Calculated properties

Formula	Symmetry	System	Method	Result	measured
SrGePN3	Ama2	-	r²SCAN	atomic volume 14 Å^3/atom	-
monoclinic In3Te4I	C2	light: sun, lifetime: 1, gap: HSE06, bands: semilocal	AMSET (on r2SCAN's bands)	electron mobility μ_n in the solar cell 116.7 cm² V⁻¹ s⁻¹; μ_p in the cell 31.6 cm² V⁻¹ s⁻¹	-
W3MnC4	P-6m2	-	GGA-PBEsol	mass per unit volume 13.99 g cm⁻³; E_compound − E_competing phases 110 meV atom⁻¹; total density of states (TDOS) at E_F 0.38 per eV per atom	-
trigonal nickel gallium oxide (NiGa3O3)	P-3m1	-	r²SCAN	magnetization M 0.0 Bohr magnetons per atom	-
tetragonal chromium ruthenium oxide (CrRuO4)	I41md	-	HSE	maximum local moment m_max 2.34 μ_B; J_s 0.39 T	-
orthorhombic palladium gallium sulfide (PdGaS3)	Pnnm	-	r2SCAN+rVV10	mass per unit volume 4.41 g cm⁻³; E_compound − E_competing phases 49 meV atom⁻¹; cohesive energy E_c 3.90 eV per atom	-
orthorhombic MoOBr2	Immm	-	r2SCAN+rVV10	magnetization M 0.0 Bohr magnetons per atom	-
orthorhombic iron bromide (FeBr2)	Pnma	-	r2SCAN+U+rVV10	atomic volume 25 Å^3/atom	FeBr2 (P-3m1): volume 25.63 Å³/atom (293 K, diffraction)